LaZr6S8 in R-3 by GGA-PBE → mean atomic volume 22.6 Å^3/atom
AuIn2 in C2/m by GGA-PBE → mean atomic volume 24.1 Å^3/atom [measured: AuIn2 (Fm-3m): volume 22.91 Å³/atom (diffraction)]
CsRbCr2F6 in P4/m by r2SCAN+U → mean atomic volume 16.0 Å^3/atom
BaCo2Se3 in Cmcm by r2SCAN+rVV10 → mean atomic volume 24.3 Å^3/atom
ThBr2F2 in Cmcm by r2SCAN+rVV10 → mean atomic volume 21.1 Å^3/atom
orthorhombic Ca3AsN by r²SCAN → mean atomic volume 21.3 Å^3/atom [measured: volume 21.54 Å³/atom (diffraction)]
CsBi2CuS4 in R3m by r2SCAN+rVV10 → mean atomic volume 25.6 Å^3/atom [measured: CsBi2CuS4 (Cmc21): volume 26.35 Å³/atom (diffraction)]
Cs2CoSiO4 in Cmc21 by GGA-PBE → mean atomic volume 19.3 Å^3/atom [measured: volume 18.46 Å³/atom (diffraction)]
CaMo2O4 in I41/amd by r2SCAN+U → mean atomic volume 12.8 Å^3/atom
Cs2LiLaBi2 in P3m1 by r²SCAN → mean atomic volume 51.3 Å^3/atom
KLaNiO3 in P4/mmm by r2SCAN+U → mean atomic volume 14.8 Å^3/atom
Hg4AsI in P4/nbm by r2SCAN+rVV10 → mean atomic volume 30.2 Å^3/atom
RbSbF6 in I41 by GGA-PBE → mean atomic volume 35.9 Å^3/atom
LaNF in C2/m by r2SCAN+rVV10 → mean atomic volume 15.1 Å^3/atom
CoBeSi in Cmcm by r²SCAN → mean atomic volume 9.8 Å^3/atom
AuCl in I41/amd by r2SCAN+D4 → mean atomic volume 24.9 Å^3/atom
LiNbO3-type MnSnO3 by r²SCAN → mean atomic volume 11.7 Å^3/atom [measured: MnSnO3 (R-3): volume 12.02 Å³/atom (diffraction)]
ScWC2 in I41/amd by r²SCAN → mean atomic volume 11.0 Å^3/atom
CsAgSiCl6 in P-1 by r²SCAN → mean atomic volume 30.1 Å^3/atom
GaAlP2 in R3m by r2SCANh → mean atomic volume 20.3 Å^3/atom
Na2MnF5 in P4/m by r2SCAN+U → mean atomic volume 15.4 Å^3/atom
Co(OH)2 in P212121 by r2SCAN+rVV10 → mean atomic volume 10.0 Å^3/atom
Cs4SnSeCl4 in C2/m by r2SCAN+rVV10 → mean atomic volume 36.2 Å^3/atom
MnNiSi in F-43m by GGA-PBE → mean atomic volume 13.5 Å^3/atom